ordered Cd0.5Zn0.5S(11-20) surface (R3m), 6.0 Å film by HSE06@PBE => ionization potential (IP) 6.70 eV
ordered CsBr0.5Cl0.5(11-20) surface (R-3m), 7.5 Å film by PBE => ionization potential (IP) 5.21 eV
ordered Cd0.2Zn0.8Se(11-20) surface (R3m), 8.1 Å film by LDA => ionization potential (IP) 5.76 eV
elemental phosphorus, substitutional zinc (ZnP) in a sheet, 1 in 32 by HSE06 => ionization potential (IP) 5.94 eV
scandium(III) oxide(0001) surface (R-3c), 4.7 Å film by PBEsol => ionization potential (IP) 3.97 eV
bridgmanite (magnesium metasilicate) (Pnma), (100)-oriented surface, 7.4 Å film by PBE => ionization potential (IP) 6.55 eV
ordered Mg0.5Hg0.5S(11-20) surface (R3m), 4.1 Å film by PBE => ionization potential (IP) 6.13 eV
SnGeSiN4, (100) surface slab, about 14 Å thick (on the ordered crystal's own axes), with Pb for the outermost Sn by r2SCAN => ionization potential (IP) 5.40 eV
Janus SnSSe (P3m1), freestanding sheet, 2 layers by PBE+D3(BJ) (remark: doubtful) => ionization potential (IP) 6.34 eV
3R-molybdenum(IV) selenide, freestanding sheet, 1 layer by optB88-vdW => ionization potential (IP) 5.64 eV
ordered CdSe0.5Te0.5(11-20) surface (P3m1), 4.4 Å film by HSE06+D3(BJ) => ionization potential (IP) 6.16 eV
chalcopyrite CGSe(110) surface, 5.9 Å film by HSE06 => ionization potential (IP) 6.00 eV
HfS2, sheet by TPSS => ionization potential (IP) 6.40 eV
dipotassium triselenide(110) surface (Cmc2_1), 12.0 Å film by WC => ionization potential (IP) 4.24 eV
CdMnTe2 (R3m), (11-20) surface, 4.6 Å film by vdW-DF2 (remark: not the ground state) => ionization potential (IP) 4.82 eV
indium monophosphide, (110) surface slab, about 8 Å thick by r2SCAN => ionization potential (IP) 5.46 eV
Cd3S2Se(010) surface (Imm2), 12.6 Å film by optB86b-vdW => ionization potential (IP) 5.90 eV
PtSeTe(11-20) surface (P3m1), 3.9 Å film by PBEsol => ionization potential (IP) 4.41 eV
In2Ga3As5 (C2), (100) surface, 18.5 Å film by HSE06@PBE => ionization potential (IP) 5.05 eV
silver chromium disulfide(11-20) surface (R3m), 6.9 Å film by PBE => ionization potential (IP) 4.84 eV
α-GeSe (Pnma), sheet, 4 layers by rev-vdW-DF2 => ionization potential (IP) 4.73 eV; vs measured: GeSe (orthorhombic (GeS-type, Pnma)): ionisation energy = 5.47 eV (photoemission)
titanium(IV) oxide, (001) surface slab, about 14 Å thick, with S for the outermost O by HSE06 => ionization potential (IP) 7.87 eV
3R-MoS2 (R3m), sheet, 2 layers by r2SCAN (remark: doubtful) => ionization potential (IP) 5.60 eV; vs measured: MoS2 (2H monolayer, P63/mmc): ionisation energy = 6.02 eV (monolayer, UPS)
4H-stannic selenide, freestanding sheet, 2 layers by r2SCAN+D3(BJ) => ionization potential (IP) 6.22 eV